How well do first-principles methods describe C6H13Cl3CoN2 (P21)?

### Volume
| source | value | notes |
|---|---|---|
| r2SCAN+rVV10 | 9.95 Å³/atom | calculated |
| measured | 10.27 Å³/atom | 293 K, diffraction |